{"formula": "Heusler Rh2CuSn", "sg": "#225", "xc": "mBEEF", "E_f [eV per atom]": -0.40}
{"formula": "Ni2CuIn", "sg": "P4/mmm", "xc": "DFT-r2SCAN", "volume [Å³/atom]": 13.0}
{"formula": "Hg2Mg2Se3Te", "sg": "P-4m2", "xc": "DFT-HSE06", "lowest ω_opt(Γ) (< 0 if imaginary) [cm^-1]": 18.92}
{"formula": "tetragonal AlB2N3", "sg": "#119", "case": "(001)-plane biaxial strain: +1%", "xc": "DFT-HSE06", "theoretical E_gap [eV]": 4.57}
{"formula": "zincblende cadmium sulphide", "case": "[001] axis strained uniaxially by +2%", "xc": "PET-OMAD-S (machine-learned potential)", "strain energy per atom [meV atom⁻¹]": 0.888, "uniaxial normal stress (compression negative) [GPa]": 0.582}
{"formula": "tetragonal Ba2Sr2As2O", "sg": "#139", "xc": "DFT-PBEsol", "lowest ω_opt(Γ) (< 0 if imaginary) [cm^-1]": 56.77}
{"formula": "HfTi2Si6", "sg": "C222", "xc": "MS2", "volume [Å³/atom]": 14.6}
{"formula": "cubic barium zirconate", "sg": "#221", "case": "[001] axis strained uniaxially by +2%", "xc": "DFT-PBEsol", "remark": "without LO-TO splitting", "ω_max(Γ) [cm^-1]": 512, "experiment": "unstrained BaZrO3 (cubic perovskite, Pm-3m): highest zone-centre phonon = 516 cm⁻¹ (single crystal, infrared reflectivity with Kramers-Kronig analysis)"}
{"formula": "tetragonal Hf2PdAg", "sg": "#123", "case": "keeping the Lu2PdAg lattice", "xc": "MACE-MPA-0 (machine-learned potential)", "lowest ω_opt(Γ) (< 0 if imaginary) [cm^-1]": -32.24}
{"formula": "cubic NbW2Mo", "sg": "#216", "xc": "PET-OMAD-S (machine-learned potential)", "bulk modulus B_0 [GPa]": 251}
{"formula": "B2NP", "sg": "P-4m2", "xc": "PET-OMat-S (machine-learned potential)", "E_f [eV per atom]": -0.39}
{"formula": "hexagonal ZrTaAlC", "sg": "#187", "xc": "DFT-r2SCAN", "theoretical E_gap [eV]": 0.00}